First-principles data

According to DFT-PBEsol, Sn5Ge11 in Pmm2 (+0.75% biaxial strain in the (010) plane) has a cell length a of 4.239 Å, a b-axis lattice constant of 16.77 Å, a unit-cell edge length c of 5.998 Å, a ρ of 5.421 g/cm³, a mean nearest-neighbour distance of 2.523 Å and a shortest Sn–neighbor distance in the first coordination shell of 2.636 Å.

At the r²SCAN+rVV10 level, In4Se3S in P-6m2 shows a computed VBM–CBM gap of 0.70 eV.

According to DFT-PBE, ZrGeO4 in P-4m2 (remark: doubtful) has a directionally averaged hole effective mass (harmonic mean) of 1.628 m₀.

At the DFT-PBE level, NbW2Ta in P2/m (-2.4% biaxial strain in the (001) plane) shows an average volume per atom of 16.7 A^3/atom.

At the rigid-ion Morse (force field) level, MgZn3O4 in P3m1 (-0.5% biaxial strain in the (10-10) plane) shows an energy difference ΔE with respect to the unstrained lattice of 0.263 meV per atom and a mean in-plane stress σ∥ (positive = tensile) of -0.716 GPa.

At the rev-vdW-DF2 level, MoWO4 in P-6m2 shows a computed VBM–CBM gap of 0.43 eV.

At the DFT-PBE level, PdCoSi4 in R-3m (remark: doubtful: it includes the strain energy of another functional's geometry) shows a heat of formation of -0.33 eV atom⁻¹.

At the MACE-MPA-0 (machine-learned potential) level, V4ZnC3 in P63/mmc shows a heat of formation of -0.47 eV atom⁻¹.

At the DFT-PBE level, InAl7P5As3 in Cm (remark: doubtful) shows an electron effective mass of 0.35 m₀.

According to GW (G0W0@PBE), rhombohedral MoS2 has a computed minimum direct band gap of 2.211 eV.

At the DFT (LDA) level, GaP (on the lattice of AlP) shows an ε∞ (isotropic average) of 10.87, a directionally averaged long-wavelength refractive index of 3.296 and an extraordinary minus ordinary refractive index of 0.000. Experimentally, unstrained GaP (F-43m) has an electronic permittivity of 9.11 and a refractive index of 3.31.

At the r²SCAN+D3(BJ) level, PbGeBr6 in P312 shows a directionally averaged hole effective mass (harmonic mean) of 2.343 m₀.

According to DFT-PBE, Sc3InN4 in Cmmm (-1% uniaxial strain along [001]) has a directionally averaged hole effective mass (harmonic mean) of 0.383 m₀, an energy difference ΔE with respect to the unstrained lattice of 1.362 meV per atom and an axial stress under uniaxial loading (tensile positive) of -3.568 GPa.

According to DFT-PBEsol, YSc2InN4 in Pmm2 has a longest Y–X distance (X = first-shell neighbor) of 2.383 Å.

At the DFT-r2SCAN level, B2AsSb in R3m shows a heat of formation of 0.18 eV atom⁻¹.

At the optB86b-vdW level, Si4GeC3 in P-43m (remark: doubtful) shows an electronic density of states near the Fermi level (within about 0.2 eV) of 0.115 states/eV per atom.